DFT results

Co2WTa3 [Fmm2] was studied in DFT-HSE06, where its computed band gap equals 0.0 eV. Ni2MgO3 [C2/m] was studied in DFT-r2SCAN, where its computed band gap equals 2.7 eV. Within DFT-PBEsol, NiPd4 [I4/mmm] (+2% uniaxial strain along [110]) is found to have a computed band gap of 0.0 eV. Within PBE0-1/3, MnTe [Cmc21] (+0.8% uniaxial strain along [100]) is found to have a computed band gap of 4.3 eV. Experiment gives unstrained MnTe (hexagonal, P63/mmc) an optical gap of 1.25 eV (300 K, optical absorption and reflection). Within PBE0, α-V2O5 [Pmmn] is found to have a computed band gap of 4.2 eV. In the lab, it shows an optical gap of 2.3 eV (orthorhombic layered (Pmmn), single crystal, 300 K, transmission EELS). Within rev-vdW-DF2, Li2H6PtO6 [P-3] is found to have a computed band gap of 2.8 eV. BiLaCa2O6 [C2/m] was studied in DFT-HSE06, where its computed band gap equals 3.1 eV. Within DFT-PBEsol, GaTa2C MAX phase [P63/mmc] (+2.4% biaxial strain in the (0001) plane) is found to have a computed band gap of 0.0 eV. orthorhombic CaGeO3 perovskite (-0.75% biaxial strain in the (100) plane) was studied in DFT-HSE06, where its computed band gap equals 4.0 eV. InMg7 [P-6m2] was studied in DFT-HSE06, where its computed band gap equals 0.0 eV. Within DFT-HSE06, Pb6S2Se3Te [P2/m] is found to have a computed band gap of 0.8 eV. Cu2Nb3 [I4/mmm] was studied in LAK, where its computed band gap equals 0.0 eV. delafossite CuYO2 [R-3m] (-2% uniaxial strain along [11-20]) was studied in DFT-PBEsol, where its computed band gap equals 2.6 eV. Experimentally, unstrained CuYO2 (phase not stated) has an optical gap of 3.5 eV. V2ZnN [P63/mmc] was studied in SG4, where its computed band gap equals 0.0 eV. Within r2SCAN+rVV10, Ti2MoZr6N3 [C2/m] is found to have a computed band gap of 0.0 eV. K2CsSb [Fm-3m] was studied in DFT-HSE06, where its computed band gap equals 1.6 eV. As measured, K2CsSb (Fm-3m) has a band gap of 1.0 eV. Within GW (G0W0@LDA), Mg2Si2P3Sb [C2] is found to have a computed band gap of 1.5 eV. Within HSE12s, FeSi-type RuSi is found to have a computed band gap of 0.7 eV. Measurements on it find a band gap of 0.26 eV (electrical transport). Within HSE06+D3(BJ), PbS2 [P63mc] is found to have a computed band gap of 0.8 eV. Within DFT-PBEsol, V6Pb2BaO18 [C2] is found to have a computed band gap of 2.5 eV. Within DFT-HSE06, AlCo4Nb [F-43m] is found to have a computed band gap of 0.0 eV. Ni2As [P4/nmm] was studied in r2SCAN+rVV10, where its computed band gap equals 0.0 eV. ScRbO2 [P63/mmc] (+2% uniaxial strain along [1-100]) was studied in CAM-B3LYP, where its computed band gap equals 8.2 eV. Ag2ScNaCl6 [R3] (-0.75% biaxial strain in the (0001) plane) was studied in DFT-HSE06, where its computed band gap equals 4.3 eV. Within HISS, V4Ta2C3 [P3m1] (on the lattice of Ta2Nb4C3) is found to have a computed band gap of 0.0 eV. Within revPBE0, RuGa2 [Fddd] (at 4.5 GPa) is found to have a computed band gap of 1.3 eV. When RuGa2 (Fddd) at ambient pressure is measured, the band gap is 0.42 eV (thermal gap). CuPd2Sc [P4/mmm] was studied in BEEF-vdW, where its computed band gap equals 0.0 eV. cubic ZnKF3 (at 10 GPa) was studied in DFT-r2SCAN, where its computed band gap equals 4.9 eV. InGa3Al2N6 [Pmm2] was studied in DFT-HSE06, where its computed band gap equals 2.7 eV. Zn2BiSbO6 [R-3] was studied in DFT-r2SCAN, where its computed band gap equals 2.7 eV. W3VCN3 [Pmm2] was studied in DFT (LDA), where its computed band gap equals 0.0 eV. Pb2Na2S3 [C2/m] (+1.5% uniaxial strain along [001], other dimensions held) was studied in DFT-HSE06, where its computed band gap equals 1.9 eV.